Simulation summary

## Mg₃Sb₂P₄ in P4̄3m, no. 215, under biaxial strain of +1.2% in the (001) plane
PBEsol results
remark: without LO-TO splitting
maximum zone-center phonon frequency (no LO-TO splitting): 314 cm-1

## Cu₂ZnHfS₄ in I4̄, no. 82, uniaxially strained by +2% along [110]
PET-OMAD-S (machine-learned potential) results
mean atomic volume: 19 Å³ per atom

## SnWO₅ in Pm, no. 6, under biaxial strain of -0.5% in the (001) plane
PET-OMat-S (machine-learned potential) results
E_strained − E_unstrained: 0.820 meV per atom
average of the two in-plane principal stresses (tension taken as positive): -1.895 GPa

## half-Heusler NbRuSb in F-43m
LDA results
lowest zone-center optical phonon frequency (negative if imaginary): 193.4 cm-1

## TiSiO4 in R3m
SevenNet-0 (machine-learned potential) results
enthalpy of formation: -2.9 eV/atom

## Sn₂PbSiGe₄ in Pm, no. 6
r²SCAN+rVV10 results
density of electronic states g(E) within roughly 0.2 eV on either side of the Fermi level: 0.058 states/eV per atom

## RuIrSi4 in R-3m, +0.5% biaxial strain in the (0001) plane
PBE results
a: 4.050 Å
lattice constant c: 19.61 Å
density ρ: 7.251 g/cm3
mean nearest-neighbor separation: 2.460 Å
shortest Si nearest-neighbour distance: 2.451 Å
maximum first-shell bond length around silicon: 2.491 Å

## AuCuPd in P2/m, no. 10, +2.4% shear, axes [100] and [010]
MACE-MPA-0 (machine-learned potential) results
E_strained − E_unstrained: 1.601 meV per atom
shear stress τ: 1.390 GPa

## Ba₃Al₃SiGe₂ in R32, no. 155, under biaxial strain of +1.5% in the (0001) plane
PBE results
density of electronic states g(E) within roughly 0.2 eV on either side of the Fermi level: 0.554 states/eV per atom
E_strained − E_unstrained: 4.471 meV per atom
average of the two in-plane principal stresses (tension taken as positive): 1.611 GPa

## K₂Ti₆V₂O₁₇ in C2/m, no. 12
PBE+U results
enthalpy of formation: -3.1 eV/atom

## zinc-blende sodium chloride
PBE results
low-frequency dielectric constant: 4
experiment: NaCl (rocksalt, Fm-3m): static permittivity 5.9 (at 1 kHz)

## In₃NAsSb in P3m1, no. 156, under biaxial strain of +1.6% in the (0001) plane
r²SCAN results
density of electronic states g(E) within roughly 0.4 eV on either side of the Fermi level: 0.121 states/eV per atom
E_strained − E_unstrained: 3.855 meV per atom
average of the two in-plane principal stresses (tension taken as positive): 1.494 GPa

## TaReS₄ in P6̄m2, no. 187, at a pressure of 6 GPa
rev-vdW-DF2 results
calculated bandgap energy: 0.0 eV

## ScCu3In2O6 in C2/m, +1% uniaxial strain along [010]
PBEsol+U results
remark: doubtful
harmonic average of the effective mass of holes over crystal directions: 2.646 m_e

## simple cubic Ge in Pm-3m
PBEsol results
remark: doubtful: the k-mesh, or the interpolation on it, may be too coarse
bulk modulus K: 79 GPa
experiment: Ge (Fd-3m): bulk modulus 74 GPa (ultrasonic transit times to 6 GPa)

## ordered In₀.₂₅Al₀.₇₅N in Cm, no. 8, at the lattice parameters of GaAl₃N₄
PBE0 results
calculated minimum direct energy gap: 4.983 eV

## ordered AgGaS₀.₅Se₁.₅ in P3m1, no. 156
r²SCAN+D4 results
enthalpy of formation: -0.1 eV/atom

## CdMnTe₂ in P3m1, no. 156, at a pressure of 1.5 GPa
revPBE+U results
calculated bandgap energy: 0.9 eV
experiment: CdMnTe2 (alloy, F-43m) at ambient pressure: band gap 2.2 eV (293 K, optical absorption edge)

## RuNiGe₂ in P4/mmm, no. 123, +5.4% shear, axes [110] and [001]
PET-OMat-S (machine-learned potential) results
E_strained − E_unstrained: 3.477 meV per atom
shear stress τ: 1.558 GPa

## ordered BaTi₀.₅Zr₀.₅O₃ in P4/mmm, no. 123
PBEsol results
mean atomic volume: 14 Å³ per atom

## InZn₄As₃ in P4/mmm, no. 123
PET-OMAD-S (machine-learned potential) results
elastic stiffness c44: 7.55 GPa
ν (Hill average): 0.364
speed of sound (longitudinal, polycrystalline): 3.264 km/s
S-wave velocity of the polycrystalline material: 1.510 km/s
θ_D from elastic constants: 186.9 K

## SbVSe₄ in P6̄m2, no. 187, ferromagnetic order
PBE+D3(BJ) results
net magnetization: 0.2 μB per atom

## Ag3CuNi2Sn2 in P-4m2
BLYP results
remark: doubtful: it relaxed to a cell whose proportions differ from the given one's by over 8%
density of electronic states g(E) within roughly 0.2 eV on either side of the Fermi level: 0.541 states/eV per atom

## WZn₃ in Pm3̄m, no. 221
PBE results
mean atomic volume: 14 Å³ per atom